We ran r2SCAN on the (311) surface of Co5Pt7 (Cm) (ending in Co5Pt7 over Co5Pt7) and found that its mean surface energy is 1.76 J/m² and its mean tensile surface stress averaged over directions is 3.0 N/m.
When sulfur-site nitrogen (N_{S}) in B1 calcium sulfide (growth conditions most conducive to defect formation) is calculated with r²SCAN with HSE06 band edges (remark: further charges may be stable), the formation energy with Fermi level in mid gap is 1.34 eV.
We ran r²SCAN+rVV10 with HSE06 band edges on tellurium-site arsenic (As_{Te}) in InSiTe3 (C2/m) (Wyckoff position 8j (0.24, 0.17, 0.74)) and found that its transition level above valence band (+1/-1) is 0.19 eV and its transition level below conduction band (+1/-1) is 0.90 eV.
When germanium-site aluminum (Al_{Ge}) in Sr2GeO4 (strontium orthogermanate) (Pna2_1) (4a site at (0.24, 0.72, 0.49)) is calculated with r²SCAN with HSE06 band edges, the unpaired electrons (charge +1) is 0.00, the unpaired electrons (charge 0) is 1 and the unpaired electrons (charge -1) is 0.00.
We ran r²SCAN+rVV10 on AgCuZnSiTe4 (001) (I-4) (terminated by Cu (out of AgCu), with 2 Te beneath, from the bulk band edges) and found that its electron affinity is 4.12 eV.
We ran HSE06 on Bi4Ta2O11 (010) (P-1) (BiO-terminated, with O beneath, from the bulk band edges) and found that its ionization potential is 6.20 eV.
When Mg5Pd6Si (001) (Cmmm) (terminated by a half-occupied layer of Mg, with 3 Pd beneath) is calculated with r2SCAN, the tensile surface stress averaged over directions is 1.0 N/m.
When MgBeSn2P4 (110) (I-4) (BeSnP2-terminated, with P beneath, from the bulk band edges) is calculated with HSE06, the electron affinity is 4.08 eV.
We ran r²SCAN with HSE06 band edges on a sulfur antisite on the indium site (S_{In}) in In2GeS4 (Pnma) (4c site (0.07, 0.25, 0.1)) (remark: further charges may be stable) and found that its zero phonon line (electron capture at charge +1) is 0.70 eV, its relaxation energy (electron capture at charge +1) is 0.86 eV, its mean phonon energy (electron capture at charge +1) is 16 meV, its lower bound on the Huang Rhys factor (electron capture at charge +1) is 55.1 and its classical barrier to nonradiative capture (electron capture at charge +1) is 0.01 eV.
We ran HSE06 on As vacancy in Cu6As4S9 (P1) (site 1a at 0.26 0.75 1.0) (remark: further charges may be stable) and found that its transition level above valence band (+1/-1) is 0.06 eV and its transition level below conduction band (+1/-1) is 1.05 eV.
When oxygen-site nitrogen (N_{O}) in Zr3TiO8 (I-42m) (Wyckoff position 8i (0.22, 0.22, 0.41), at the chemical potential limit that most favours the defect) is calculated with r²SCAN with HSE06 band edges, the formation energy with Fermi level at valence band top (charge +3) is -3.48 eV, the formation energy with Fermi level at valence band top (charge +2) is -1.59 eV, the formation energy with Fermi level at valence band top (charge 0) is 2.89 eV and the formation energy with Fermi level at valence band top (charge -1) is 4.45 eV.
We ran r²SCAN+rVV10 on a (112)-oriented surface of BaTe2 (barium ditelluride) (I4/mcm) (Te-terminated, with Ba2Te2 beneath) and found that its surface energy is 0.49 J/m².
We ran r²SCAN+rVV10 with HSE06 band edges on Se on Cl's site in C13H11ClCuN3 (Cmc21) (in equilibrium with the phases into which the crystal would decompose) (remark: further charges may be stable) and found that its formation energy with Fermi level at valence band top (charge 0) is 0.01 eV and its formation energy with Fermi level at valence band top (charge -1) is 1.77 eV.
When stannite Cu2HgSiTe4 (I-42m) is calculated with r²SCAN+rVV10 with HSE06 band edges, the p type limit above valence band is -0.08 eV and the n type limit below conduction band is 0.39 eV.
We ran r2SCAN on Al on Zr's site next to Ga on Hf's site in HfZrO4 (Pc) (an ordered alloy) (remark: the host may rearrange around Al_Zr–Ga_Hf(0)) and found that its transition level above valence band (0/-2) is 0.53 eV.
We ran r²SCAN with HSE06 band edges on N on Ga's site in Mg2GaPN4 (Pmn21) (in the growth that favours it most) and found that its formation energy with Fermi level at valence band top (charge +2) is 5.90 eV, its formation energy with Fermi level at valence band top (charge +1) is 6.67 eV, its formation energy with Fermi level at valence band top (charge 0) is 7.59 eV, its formation energy with Fermi level at valence band top (charge -1) is 9.73 eV and its formation energy with Fermi level at valence band top (charge -2) is 12.93 eV.
When the (100) surface of V2Ru3Zn (P4/mmm) (ending in half a plane of Ru over V2Zn) is calculated with r2SCAN, the tensile surface stress averaged over directions is 1.8 N/m.
When a tantalum antisite on the strontium site (Ta_{Sr}) in Sr2CoTaO6 (Fm-3m) (growth conditions most conducive to defect formation) is calculated with r²SCAN with HSE06 band edges (remark: further charges may be stable), the formation energy with Fermi level at valence band top (charge +3) is -1.46 eV, the formation energy with Fermi level at valence band top (charge +2) is 0.68 eV and the formation energy with Fermi level at valence band top (charge +1) is 3.44 eV.
When a substitutionally disordered alloy of CdSe0.629S0.371 (F-43m) is calculated with r²SCAN+rVV10, the mean nearest neighbour distances (Cd–Se) is 2.64 Å and the mean nearest neighbour distances (Cd–S) is 2.54 Å.
When Ca4PtO6 (01-12) (R-3c) (terminated by a half-occupied layer of O, with a half-occupied layer of PtO and Ca beneath, from the bulk band edges) is calculated with r2SCAN, the electron affinity is 2.53 eV.
We ran r²SCAN+rVV10 on the (100) surface of SnI2 (C2/m) (ending in I over I and Sn, from the bulk band edges) and found that its ionization potential is 5.73 eV. Experimentally, SnI2 (C2/m) has an ionisation energy of 5.64 eV (film, UPS).
When copper at an interstitial site (Cu_{i}) in wurtzite beryllium selenide is calculated with r²SCAN with HSE06 band edges, the unpaired electrons (charge +1) is 0.00, the unpaired electrons (charge 0) is 1 and the unpaired electrons (charge -1) is 0.00.
When Li2PtH6 (lithium hexahydridoplatinate(IV)) (Fm-3m) is calculated with r²SCAN with HSE06 band edges, the n type limit below conduction band is -0.27 eV.
We ran r²SCAN with HSE06 band edges on a sulfur vacancy (V_{S}) in Ga5As3S3 (Pmm2) (on the 1b lattice site at 0, 0.5, 0.8) and found that its unpaired electrons (charge 0) is 0.00 and its unpaired electrons (charge -1) is 1.